First-principles data

Formula & Space group & System & Functional & Result & experiment \\
\hline
Mg2(BO3)F & Pnma & - & PBE0 & E$_{form}$ -2.98 eV per atom & - \\
Lu3 O6 Y1 & C2/m & - & DFT-HSE06 & calculated lowest direct bandgap 5.66 eV & - \\
lanthanum(III) fluoride & Pmmn & - & DFT-r2SCAN & calculated density 6.41 g cm⁻³; formation energy ΔE$_{cp}$ relative to the most competing phases 95 meV per atom; atomization energy per atom 6.06 eV per atom & LaF3 (P-3c1): cohesive energy 6.13 eV per atom (heats of formation); LaF3 (hexagonal, P-3c1): density 5.9 g/cm³ (298 K) \\
aluminium trifluoride & Fd-3m & spin-paired calculation & DFT-r2SCAN & volume 14.0 Å3/atom & AlF3 (R-3c): volume 10.92 Å³/atom (diffraction) \\
Sr2CuAlO4 & P4/mmm & - & r2SCAN+rVV10 & total magnetic moment per atom 0.00 μB/atom & - \\
copper monoiodide & Cm & - & vdW-DF-cx & E$_{form}$ -0.08 eV per atom & CuI (F-43m): formation enthalpy -67.8 kJ/mol (298.15 K) \\
Fe2 Mn1 Si1 & P4/mmm & - & DFT-r2SCAN & volume 11.6 Å3/atom & Fe2 Mn1 Si1 (Fm-3m): volume 10.92 Å³/atom (diffraction) \\
Cs2Ti2O5 & C2/m & - & DFT-r2SCAN & calculated density 4.54 g cm⁻³; formation energy ΔE$_{cp}$ relative to the most competing phases -16 meV per atom & - \\
Ag1 Cs1 Se3 Zr1 & Cmcm & - & DFT-r2SCAN & shear modulus 21 GPa; modulus of elasticity in tension 52 GPa & - \\
divanadium nitride & Pnnm & double counting: fixed, kelvin: 600 & PBEsol+DMFT at 600 K with a fixed double counting, paramagnetic & DMFT gap in the paramagnetic phase 0.0 eV; correlation-induced mass enhancement calculated with DMFT 1.3; Sommerfeld coefficient γ per formula unit from DMFT 5.7 mJ/(mol K²); largest PM-state long-lived site magnetic moment along one axis calculated with DMFT 0.1 μ_B; largest single-axis instantaneous local moment from dynamical mean-field theory 1.80 μ_B & - \\
sodium manganate(VII) & P3$_{1}$21 & - & DFT-PBE & volume 24.8 Å3/atom & - \\
I6 Tc1 Tl2 & Fm-3m & - & DFT-HSE06 & calculated energy gap 1.46 eV & - \\
Ba2SrWO6 & P21/c & - & DFT-HSE06 & calculated energy gap 4.39 eV & - \\
Be1 F4 K1 Li1 & P6$_{3}$ & - & DFT-PBE & calculated density 2.18 g cm⁻³; formation energy ΔE$_{cp}$ relative to the most competing phases -13 meV per atom; atomization energy per atom 4.66 eV per atom & - \\
Hf1 O12 Sr4 Ti3 & Cmmm & - & DFT-HSE06 & E$_{form}$ -3.30 eV per atom & - \\
I2 Nb4 O9 & C2/m & - & DFT-HSE06 & calculated lowest direct bandgap 1.88 eV & - \\
Hf2 N2 O1 & I-42d & - & r2SCAN+rVV10 & total magnetic moment per atom 0.00 μB/atom & - \\
Dy1 Mg7 & Im-3m & - & DFT-PBE & E$_{form}$ 0.00 eV per atom & - \\
Ca1 Hf1 O8 P2 & C2/m & - & DFT-HSE06 & volume 13.3 Å3/atom & - \\
As2 Cs1 Fe1 Zn1 & P4/nmm & - & DFT-r2SCAN & volume 25.1 Å3/atom & - \\
BaSi2O5 & Pnma & - & DFT-r2SCAN & r2SCAN-calculated ε$_{inf}$ 2.63 & - \\
Mn1 P1 Ti1 & P-62m & spin-paired calculation & DFT-r2SCAN & incompressibility 226 GPa & - \\
Cs3BiF6 & P42/m & - & DFT-r2SCAN & total magnetic moment per atom 0.00 μB/atom & - \\
RbCr2F6 & C2/c & - & r2SCAN+U & calculated density 3.60 g cm⁻³ & - \\